PET-OMAD-S (machine-learned potential) gives In3Ga3P2As4 (space group P3m1) (remark: without LO-TO splitting) a highest Γ-point phonon frequency of 345 cm-1.

HSE06+D3 gives alpha-O (space group C2/m, No. 12) (started as C2/m) a net magnetization of 1.0 Bohr magnetons per atom.

TASK predicts that CoAl6Ge2 (space group P-62c) has a density of electronic states g(E) within roughly 0.4 eV on either side of the Fermi level of 0.369 states/eV per atom.

r²SCAN predicts that AgCuHgSiS4 (space group I-4, No. 82) has a mh* (harmonic average over directions) of 0.438 m_e.

BEEF-vdW predicts that Cd3Hg2S5 (space group Imm2) has a polycrystalline shear wave velocity of 1.593 km s⁻¹ and a Debye temperature from elastic wave velocities of 178.0 K.

r²SCAN gives chalcopyrite AgGaTe2 (+1% uniaxial strain along [110]) an effective mass of electrons of 0.08 m_e.

HSE06 predicts that CdCN2 (space group R-3m, No. 166) has a calculated bandgap energy of 3.6 eV.

optB88-vdW gives Ti3HfC4 (space group Cmmm) (-3% biaxial strain in the (001) plane, other dimensions held) a density of electronic states g(E) within roughly 0.2 eV on either side of the Fermi level of 0.145 states/eV per atom.

r²SCAN predicts that Ba3Bi2N7 (space group I4/mmm, No. 139) has a density ρ of 7.131 g/cm^3, an average nearest-neighbor distance ⟨dNN⟩ of 2.335 Å, an a-axis lattice constant of 4.398 Å, a cell length c of 22.34 Å and an average distance from the N site to its first coordination shell of 2.193 Å.

HSE06+BSE predicts that calcite-type GaBO3 (space group R-3c, No. 167) has a reflectivity at 589 nm of 9.384 % and a refractive index n (λ = 589 nm) of 1.883.

HSE06 predicts that MgV2P2O10 (space group C2/m) (+1% uniaxial strain along [010]) has a V/N of 12 Å3/atom.

r²SCAN gives AgCdGaTe2Se (space group Cc) (-3% biaxial strain in the (100) plane) a ΔE vs. the undeformed cell of 14.35 meV/atom and a half-trace of the in-plane stress tensor (compression negative) of -2.481 GPa.

PBEsol gives PdGeS (space group Pca2_1, No. 29) a V/N of 17 Å3/atom.

HSE06 predicts that Cs2SnPbSe6 (space group P1, No. 1) (remark: doubtful: it relaxed to a cell whose proportions differ from the given one's by over 8%) has an effective mass of electrons of 0.76 m_e.

PET-OMat-S (machine-learned potential) predicts that RbBiS2 (space group R3m) has a ΔHf of -0.8 eV atom⁻¹.

WC gives YPb3 (space group Pm-3m, No. 221) (remark: doubtful) a density of electronic states g(E) within roughly 0.2 eV on either side of the Fermi level of 0.540 states/eV per atom and an average Fermi velocity of 6.088 10⁵ m/s.

HSE06 gives Cu2ZnCl4 (space group I-42m) an a-axis lattice constant of 5.511 Å, a cell length c of 10.60 Å, a density ρ of 3.450 g/cm^3 and an average nearest-neighbor distance ⟨dNN⟩ of 2.309 Å.

r²SCAN predicts that Ta6V2Pt (space group Immm) has a V/N of 17 Å3/atom.

PBEsol predicts that CrPt6Cu (space group Fm-3m, No. 225) (at 2 GPa) (remark: doubtful) has a density of electronic states g(E) within roughly 0.2 eV on either side of the Fermi level of 1.116 states/eV per atom.

evGW0@r2SCAN gives Bi3GaS3Te3 (space group Pm, No. 6) (+2.4% biaxial strain in the (001) plane, other dimensions held) a calculated bandgap energy of 1.2 eV.

MS1 predicts that tetragonal SiS2 (space group I-42d, No. 122) has a mh* (harmonic average over directions) of 1.301 m_e.

PBEsol predicts that FeP4 (space group C222_1, No. 20) has a V/N of 14 Å3/atom. Measurements on it find a volume of 14.13 Å³/atom (diffraction).

r²SCAN gives TiSn3S7Se (space group R3m, No. 160) a calculated minimum direct band gap of 0.821 eV.

PBEsol predicts that UCoAl4 (space group P-62m, No. 189) (+2% uniaxial strain along [0001]) has an a-axis lattice constant of 8.993 Å, a cell length c of 4.141 Å, a density ρ of 6.953 g/cm^3, an average nearest-neighbor distance ⟨dNN⟩ of 2.546 Å, a shortest Co nearest-neighbour distance of 2.323 Å and a maximum first-shell bond length around cobalt of 2.724 Å. Experiment gives unstrained UCoAl4 (P-62m) a = 9.161, c = 4.114 Å (293 K, diffraction).

PET-OMat-S+D3(BJ) (machine-learned potential) predicts that Sr3CaS4 (space group P4/mmm) (remark: without LO-TO splitting) has a highest Γ-point phonon frequency of 281 cm-1.

MS1 gives Cs2LiRuC6N6 (space group Fm-3m, No. 225) a ΔHf of -0.2 eV atom⁻¹.

vdW-DF-cx gives Co4Ni (space group Immm) (+2% biaxial strain in the (100) plane, other dimensions held) a density of electronic states g(E) within roughly 0.2 eV on either side of the Fermi level of 1.145 states/eV per atom, a spin polarization near EF of -72.84 % and a largest single-site spin moment (m_max) of 1.623 μ_B.

vdW-DF-cx predicts that A15 Ta3Au has a density of electronic states g(E) within roughly 0.2 eV on either side of the Fermi level of 1.417 states/eV per atom.

optB88-vdW predicts that Cs3RbS2 (space group P-4m2) has a ΔHf of -1.2 eV atom⁻¹.

optB88-vdW gives Ni2GeSi (space group Pmc2_1, No. 26) (remark: doubtful: the k-mesh, or the interpolation on it, may be too coarse) a density of electronic states g(E) within roughly 0.2 eV on either side of the Fermi level of 0.296 states/eV per atom.

PET-OMat-S (machine-learned potential) predicts that ZrMnPd6 (space group P4/mmm) has a ΔHf of -0.6 eV atom⁻¹.

r²SCAN gives Al2B6P2Sb5As (space group Cm, No. 8) a V/N of 18 Å3/atom.